DFT results

* TiAg2 (space group Cmmm): DFT (PBEsol) density of states within about 0.2 eV of the Fermi energy 0.905 states/eV per atom, spin polarisation near the Fermi level 23.04 %, Hill shear modulus 36.66 GPa, Hill-averaged Young's modulus 99.52 GPa, isotropically averaged Drude plasma energy 4.043 eV, direction-averaged ρλ 11.90 10⁻¹⁶ Ω m²
* InSnSb (space group P6₃mc, #186), +2.4% strain along the [0001] axis, no transverse cell relaxation: DFT (r2SCAN) density of states within about 0.2 eV of the Fermi energy 0.382 states/eV per atom, E_strained − E_unstrained 3.023 meV atom⁻¹, uniaxial tensile stress (negative in compression) 1.219 GPa
* B19 VPt, +3% strain applied along the [001] axis: WC density of states within about 0.2 eV of the Fermi energy 1.037 states/eV per atom, average Fermi velocity 3.053 10⁵ m/s
* Ti2MoPd (space group P4/mmm): revTPSS density of states within about 0.2 eV of the Fermi energy 0.700 states/eV per atom, average Fermi velocity 3.284 10⁵ m/s
* V₆PtNi (space group Pm-3, #200): vdW-DF-cx density of states within about 0.2 eV of the Fermi energy 1.393 states/eV per atom
* Heusler TaRu₂Al: DFT (PBEsol) density of states within about 0.2 eV of the Fermi energy 0.036 states/eV per atom, Hill shear modulus 141.9 GPa, Hill-averaged Young's modulus 360.6 GPa, C11 461.6 GPa, C12 162.7 GPa, C44 137.0 GPa
* NbPt₃ (space group P4/mmm, #123), fixed MoPt₃ cell: DFT-LDA density of states within about 0.2 eV of the Fermi energy 0.709 states/eV per atom, average Fermi velocity 6.176 10⁵ m/s
* CoPt3 (space group Pm-3m), +1.2% shear strain between [110] and [001]: TPSS density of states within about 0.2 eV of the Fermi energy 1.050 states/eV per atom, average Fermi velocity 3.511 10⁵ m/s, spin polarisation near the Fermi level -20.67 %, maximum local spin moment 2.048 Bohr magnetons, E_strained − E_unstrained 0.841 meV atom⁻¹, shear stress τ 1.551 GPa; vs measured: unstrained CoPt3 (Pm-3m): ordered moment 1.64 μB (for Co, polarized neutron diffraction)
* orthorhombic Cu2GeSe3 (space group Imm2), +0.5% biaxial strain in the (001) plane: DFT (PBEsol) density of states within about 0.2 eV of the Fermi energy 0.156 states/eV per atom, E_strained − E_unstrained 0.264 meV atom⁻¹, avg. in-plane stress (+ = tension) 0.378 GPa
* RhPtAl₂ (space group P4/mmm, #123): DFT (r2SCAN) density of states within about 0.2 eV of the Fermi energy 0.248 states/eV per atom, average Fermi velocity 9.007 10⁵ m/s, Hill shear modulus 90.40 GPa, Hill-averaged Young's modulus 237.3 GPa, isotropically averaged Drude plasma energy 6.802 eV, basal-plane Drude plasma energy ħω_p 5.177 eV
* L12 PtNi₃ (space group Pm-3m, #221), (110) in-plane biaxial strain of +2%: HSEsol (remark: doubtful: the cells may be in different spin or electronic states, so their differences needn't come from the stated change) density of states within about 0.2 eV of the Fermi energy 0.336 states/eV per atom, spin polarisation near the Fermi level -56.46 %, maximum local spin moment 1.147 Bohr magnetons, E_strained − E_unstrained -72.63 meV atom⁻¹, avg. in-plane stress (+ = tension) 5.007 GPa
* PtTe (space group R-3m), -2.4% uniaxial strain along [1-100]: HSE06+D3(BJ) density of states within about 0.2 eV of the Fermi energy 0.370 states/eV per atom, average Fermi velocity 10.08 10⁵ m/s, E_strained − E_unstrained 3.386 meV atom⁻¹, uniaxial tensile stress (negative in compression) -2.128 GPa
* NiSe₂ (space group P-3m1, #164): DFT-LDA density of states within about 0.2 eV of the Fermi energy 0.458 states/eV per atom, average Fermi velocity 5.652 10⁵ m/s
* TaPt₂ (space group Cmcm, #63), +3% [001]/[100] shear strain: DFT-LDA density of states within about 0.2 eV of the Fermi energy 0.413 states/eV per atom
* Ga-III (space group I4/mmm, #139): hybrid DFT (HSE06) density of states within about 0.2 eV of the Fermi energy 0.317 states/eV per atom, average Fermi velocity 19.34 10⁵ m/s
* LaAuSi (space group P63mc): AM05 density of states within about 0.2 eV of the Fermi energy 0.527 states/eV per atom
* Pd5Pb (space group R32): hybrid DFT (HSE06) density of states within about 0.2 eV of the Fermi energy 0.412 states/eV per atom, Hill shear modulus 38.59 GPa, Hill-averaged Young's modulus 106.7 GPa, C11 212.5 GPa, C12 140.4 GPa, C13 105.3 GPa
* Hf₂CSn MAX phase, +6.75% [1-100]/[0001] shear strain: hybrid DFT (HSE06) density of states within about 0.2 eV of the Fermi energy 0.296 states/eV per atom, E_strained − E_unstrained 25.56 meV atom⁻¹, shear stress τ 6.777 GPa
* Sr₂Au₃Si (space group Pmm2, #25): vdW-DF-cx density of states within about 0.2 eV of the Fermi energy 0.444 states/eV per atom
* AuInAg2 (space group P4/mmm): DFT (PBEsol) density of states within about 0.2 eV of the Fermi energy 0.265 states/eV per atom, Hill shear modulus 16.00 GPa, Hill-averaged Young's modulus 45.64 GPa, C11 117.0 GPa, C12 88.58 GPa, C13 102.9 GPa
* Co₃PdMn₄ (space group Im-3m, #229), fixed Co₃NiMn₄ cell: r2SCAN+rVV10 density of states within about 0.2 eV of the Fermi energy 0.624 states/eV per atom, spin polarisation near the Fermi level 84.91 %, maximum local spin moment 3.309 Bohr magnetons
* IrRh₂Pt (space group I-4m2, #119): WC density of states within about 0.2 eV of the Fermi energy 1.324 states/eV per atom, average Fermi velocity 4.148 10⁵ m/s
* Mg₂Y₃Sc (space group P4/mmm, #123), -1.5% strain applied along the [100] axis: hybrid DFT (HSE06) density of states within about 0.2 eV of the Fermi energy 0.924 states/eV per atom
* cubic Pt₃Al, -2.25% strain applied along the [111] axis: DFT (PBEsol) density of states within about 0.2 eV of the Fermi energy 0.641 states/eV per atom, average Fermi velocity 3.895 10⁵ m/s, E_strained − E_unstrained 7.979 meV atom⁻¹, uniaxial tensile stress (negative in compression) -7.872 GPa